Simulation summary

crystal & symmetry & case & functional & volume per atom [Å^3/atom] & experimental value \\
\hline
Ge3 Sb2 Zn1 & P$\bar{4}$2$_{1}$m & - & r2SCAN meta-GGA & 27 & - \\
B2 Ho1 Os1 & Pnma & - & r2SCAN meta-GGA & 12 & - \\
Mg2 N3 Ta1 & Cmc2$_{1}$ & - & r2SCAN meta-GGA & 13 & - \\
Ba1 O3 W1 & Pm$\bar{3}$m & - & r2SCAN+rVV10 & 13 & - \\
NbP (niobium phosphide) & I4$_{1}$md & - & r2SCAN meta-GGA & 16 & - \\
As2 I1 Sb5 Ta10 & Pm & - & r2SCAN+rVV10 & 20 & - \\
Ga1 In1 & P4/mmm & - & DFT (PBEsol) & 22 & - \\
Ga1 In1 Se1 Te1 & R3m & - & HSE06+D3 & 29 & - \\
Mn3 O8 Ta2 & C2/c & - & r2SCAN+U & 12 & Mn3 O8 Ta2 (I41/a): volume = 11.81 Å³/atom (100 K, diffraction) \\
SrAg2TiS4 & I-42m & - & r2SCAN meta-GGA & 23 & - \\
O6 Pt1 Sn2 & P4$_{2}$/mnm & - & r2SCAN meta-GGA & 12 & - \\
Hf4Ta8BiSb2As & Pmm2 & no spin & r2SCAN meta-GGA & 20 & - \\
CdIn4P4Se & R3m & - & r2SCAN+rVV10 & 26 & - \\
Mo3 Ta1 & Fm$\bar{3}$m & - & r2SCAN meta-GGA & 16 & - \\
Al1 K5 O4 & Pca2$_{1}$ & - & r2SCAN meta-GGA & 18 & - \\
Al6 Ba6 O18 Sr1 Yb2 & Pnnm & - & r2SCAN meta-GGA & 16 & - \\